HfPtSi (hafnium platinum silicide) [F-43m, #216]
functional: PET-OMat-S (machine-learned potential)
volume: 19 Å³/atom
measured: HfPtSi (Pnma): volume = 15.91 Å³/atom (diffraction)